| compound | symmetry | case | functional | remark | result | expt. |
|---|---|---|---|---|---|---|
| Ti2CdP2 | #99 | at 10 GPa | PBE | - | volume 19.1 Å³/atom | - |
| CdSeMoO6 | - | nanosheet, -3% biaxial strain in its plane | WC | - | hole mass (harmonic mean over directions) 2.381 m_e; energy relative to the unstrained cell 11.71 meV/atom; mean in-plane stress, positive in tension -4.446 N/m | - |
| CrFe2V2Si3 | #72 | - | PBE | - | theoretical gap between filled and empty bands at the mesh's k-points, which can be wider than the band gap (0 if under 0.1 eV) 0.00 eV | - |
| Ba2SrTi3O9 | P3m1 | - | MACE-MPA-0+D3(BJ) (machine-learned potential) | - | shear modulus (Hill average) 67.24 GPa; Young's modulus (Hill average) 171.4 GPa; elastic constant C11 272.4 GPa; elastic constant C12 80.52 GPa; elastic constant C13 46.37 GPa; elastic constant C33 253.2 GPa | - |
| Nb2CN | #59 | +2% uniaxial strain along [001], other dimensions held | PBEsol | - | density of states within about 0.2 eV of the Fermi level 0.421 states/eV per atom; energy relative to the unstrained cell 6.484 meV/atom; uniaxial stress, positive in tension 9.854 GPa | - |
| BiSbSe3 | #62 | - | PBE+D3(BJ) | - | lattice constant a 11.58 Å; lattice constant b 4.052 Å; lattice constant c 11.46 Å; density 7.013 g/cm³; mean distance to the nearest neighbour 2.742 Å | - |
| Na2LiNi3O6 | #2 | -4.5% biaxial strain in the (010) plane, other dimensions held | PBEsol | - | mean distance to the nearest neighbour 1.912 Å; shortest distance from Na to its first shell of neighbours 2.114 Å; longest distance from Na to its first shell of neighbours 2.260 Å | - |
| CsAu2Cl3 | #63 | - | PET-OMat-S (machine-learned potential) | - | volume 33.7 Å³/atom | - |
| WTi3Si2Ge2 | #25 | - | r2SCAN | - | energy of formation -0.32 eV/atom | - |
| BiPF10 | #2 | - | PBE+D3(BJ) | - | theoretical band gap 1.98 eV | - |
| Mo3SnS8 | - | nanosheet | LDA | - | density of states within about 0.2 eV of the Fermi level 0.448 states/eV per atom | - |
| Ca3Hg2 | #127 | -0.75% biaxial strain in the (110) plane | r2SCAN | doubtful | density of states within about 0.2 eV of the Fermi level 0.769 states/eV per atom | - |
| PbGeS2 | #26 | -1.5% uniaxial strain along [100] | rev-vdW-DF2 | - | lattice constant a 3.865 Å; lattice constant b 4.322 Å; lattice constant c 11.14 Å; density 6.140 g/cm³; mean distance to the nearest neighbour 2.505 Å; shortest distance from S to its first shell of neighbours 2.363 Å | - |
| Zn4SSe2Te | #156 | +1.6% biaxial strain in the (0001) plane | PBEsol+D3(BJ) | - | hole mass (harmonic mean over directions) 0.274 m_e; energy relative to the unstrained cell 4.041 meV/atom; mean in-plane stress, positive in tension 2.027 GPa | - |
| bcc iron | - | started as bcc | PBE | - | density of states within about 0.2 eV of the Fermi level 0.968 states/eV per atom; mean Fermi velocity 3.954 10⁵ m/s; spin polarisation near the Fermi level 45.98 %; shear modulus (Hill average) 82.76 GPa; Young's modulus (Hill average) 216.5 GPa; largest spin moment on one atom 2.191 μB | shear modulus 80.26 GPa (298 K, 99.9% Fe), Young's modulus 211 GPa (bcc), ordered moment 2.175 μB (α, for Fe, 300 K, spin moment) |
| MgLu2In | #225 | - | r²SCAN+rVV10 | - | density of states within about 0.2 eV of the Fermi level 0.614 states/eV per atom; mean Fermi velocity 4.217 10⁵ m/s; shear modulus (Hill average) 28.80 GPa; Young's modulus (Hill average) 75.04 GPa; elastic constant C11 72.84 GPa; elastic constant C12 58.75 GPa | - |
| CoNi3Si8 | #123 | +2% biaxial strain in the (001) plane, other dimensions held | LDA | - | density of states within about 0.4 eV of the Fermi level 0.246 states/eV per atom | - |
| SiGe | P3m1 | - | LDA | - | energy of formation 0.02 eV/atom | - |
| AuAg | #221 | - | MS2 | doubtful | mean Fermi velocity 11.54 10⁵ m/s | - |
| Ta4VCN4 | Cm | +1.5% uniaxial strain along [001] | r2SCAN | - | longest distance from C to its first shell of neighbours 2.236 Å; mean transverse strain -0.347 % | - |
| MnFe2Al | #139 | at 3 GPa | PBEsol | - | change in volume -1.269 % | - |
| KFeHf2O6 | Amm2 | - | PBEsol | not the ground state; doubtful | hole mass (harmonic mean over directions) 1.957 m_e | - |
| A-type lanthanum oxide | - | - | PBE | - | lowest optical phonon at the zone centre (negative if imaginary) 97.66 cm⁻¹; mean electronic relative permittivity 4.754; long-wavelength refractive index (mean over directions) 2.180; birefringence (extraordinary less ordinary index) -0.028 | electronic permittivity 4 (from refractive index squared), refractive index 1.89 (at 2000 nm) |
| HgZnS2 | #156 | -0.5% biaxial strain in the (10-10) plane | PBEsol | - | lattice constant c 6.546 Å; density 6.201 g/cm³; mean distance to the nearest neighbour 2.373 Å; shortest distance from Hg to its first shell of neighbours 2.502 Å; longest distance from Hg to its first shell of neighbours 2.514 Å; strain normal to the (10-10) plane 0.542 % | - |
| In3AlSb2As2 | #5 | +1.6% biaxial strain in the (100) plane | PBEsol | - | volume 30.0 Å³/atom | - |
| HfW2Mo3C6 | P3m1 | - | PBE | - | density of states within about 0.4 eV of the Fermi level 0.348 states/eV per atom | - |
| delafossite CuTaN2 | R-3m | -1% uniaxial strain along [1-100] | r2SCAN | - | lattice constant a 3.121 Å; lattice constant c 17.47 Å; density 9.160 g/cm³; mean distance to the nearest neighbour 1.910 Å; shortest distance from Cu to its first shell of neighbours 1.850 Å; longest distance from Cu to its first shell of neighbours 1.850 Å | unstrained CuTaN2 (R-3m): a = 3.136, c = 17.438 Å (293 K, diffraction) |
| In2GaPAs2 | #156 | +3% uniaxial strain along [0001], other dimensions held | SevenNet-l3i5 (machine-learned potential) | - | energy relative to the unstrained cell 7.264 meV/atom; uniaxial stress, positive in tension 2.843 GPa | - |
| Ta2RuCN2 | #8 | - | PBE | - | energy of formation -0.39 eV/atom | - |
| GeZrSi2O8 | #38 | at 1.5 GPa | PBE | doubtful | hole mass (harmonic mean over directions) 4.427 m_e | - |
| rock-salt tin monophosphide | - | +3% uniaxial strain along [001] | PBE+D3(BJ) | - | lowest optical phonon at the zone centre (negative if imaginary) -55.56 cm⁻¹ | - |
| Co3NiSi8 | #12 | - | WC | - | density of states within about 0.4 eV of the Fermi level 0.266 states/eV per atom | - |